According to HSE, lithium aluminum diselenide [No. 122] has a calculated electronic band gap of 3.93 eV. Measurements on LiAlSe2 (Pna21) find a band gap of 3.6 eV (powder, optical band gap).

According to HSE, CuAu-I Ga0.5Al0.5As has a calculated electronic band gap of 1.82 eV.

According to r²SCAN+rVV10, ZrCuAgTe3 [No. 12] has a calculated electronic band gap of 0.38 eV.

At the HSE level, Zn5Te4S [I-4] shows a calculated electronic band gap of 2.31 eV.